DFT results

| Compound | Symmetry | Case | Theory | Result | lab value |
|---|---|---|---|---|---|
| MgC2 | P42/mnm | - | HSE06+BSE | binding energy of the lowest direct exciton 0.469 eV; reflectance at 589 nm 12.70 %; refractive index at 589 nm 2.107 | - |
| F30 O6 S7 | R-3, No. 148 | - | HSE06+BSE | binding energy of the lowest direct exciton 2.742 eV; energy of the lowest bright exciton 3.179 eV | - |
| CBrN | P4/nmm | at 0.5 GPa | HSE06+BSE | binding energy of the lowest direct exciton 2.503 eV; energy of the lowest bright exciton 4.278 eV; refractive index at 589 nm with excitons 1.782 | - |
| C2 F6 Se1 | P2_1/m, No. 11 | at 3 GPa | G0W0+BSE | binding energy of the lowest direct exciton 3.024 eV; refractive index at 589 nm with excitons 1.616 | - |
| Cl3 Si1 | R-3, No. 148 | -1.6% biaxial strain in the (0001) plane | HSE06+BSE | binding energy of the lowest direct exciton 1.992 eV; energy of the lowest bright exciton 4.562 eV; refractive index at 589 nm with excitons 1.750 | - |
| RbClF6 | R-3m | - | HSE06+BSE | binding energy of the lowest direct exciton 2.895 eV; energy of the lowest bright exciton 2.464 eV | - |
| urea (CH4N2O) | - | at 6 GPa | G0W0+BSE | binding energy of the lowest direct exciton 2.064 eV; energy of the lowest bright exciton 7.202 eV; refractive index at 589 nm with excitons 1.696 | CH4N2O (P-421m) at ambient pressure: refractive index 1.484 (at 589 nm, in the basal plane, mineralogical optical data) |
| Xe (xenon) | Fmmm, No. 69 | - | HSE06+BSE | binding energy of the lowest direct exciton 1.738 eV; energy of the lowest bright exciton 5.609 eV; onset of strong absorption (10 per μm) 5.405 eV; reflectance at 589 nm 4.829 %; refractive index at 589 nm 1.563 | Xe (solid, Fm-3m): exciton binding energy 1.02 eV (depends on the exciton model applied), refractive index 1.49 (at 488 nm, 60 K) |